BEEF-vdW gives SrMgIn2Al in I-4m2, tetragonal a density of states within about 0.2 eV of the Fermi level of 0.276 states/eV per atom, a Drude plasma energy (mean over directions) of 4.189 eV, a Drude plasma energy (in the basal plane) of 4.729 eV, a Drude plasma energy (along c) of 2.813 eV, a resistivity times mean free path, ρλ (mean over directions) of 23.51 10⁻¹⁶ Ω m² and a resistivity times mean free path, ρλ (in the basal plane) of 18.78 10⁻¹⁶ Ω m².
vdW-DF2 predicts that RuIrGe2 in Pmc21 has a density of states within about 0.2 eV of the Fermi level of 0.614 states/eV per atom.
DFT-HSE06 predicts that Hf4RhZn in P4/mmm, tetragonal has a volume of 19.3 Å³/atom.
SevenNet-l3i5 (machine-learned potential) gives YGa4ScN6 in P3m1, trigonal (remark: doubtful: the cell is unstable against strain in DFT) an elastic constant C44 of 31.61 GPa, a Poisson's ratio (Hill average) of 0.344, a longitudinal speed of sound in a polycrystal of 6.602 km/s, a transverse speed of sound in a polycrystal of 3.218 km/s and an elastic Debye temperature of 454.6 K.
DFT-r2SCAN gives Ag3TiF7 in R3m, rhombohedral a mean electronic relative permittivity of 3.447 and a long-wavelength refractive index (mean over directions) of 1.857.
DFT (LDA) gives rocksalt ScN in Fm-3m, cubic a volume of 10.9 Å³/atom. Experiment gives it a volume of 10.94 Å³/atom (diffraction).
DFT-r2SCAN predicts that MoRh2Al3 in P4/mmm (remark: without LO-TO splitting) has a top optical phonon of 406 cm-1.
DFT-r2SCAN gives W5MoAl2 in P-4m2, tetragonal a density of states within about 0.2 eV of the Fermi level of 0.402 states/eV per atom.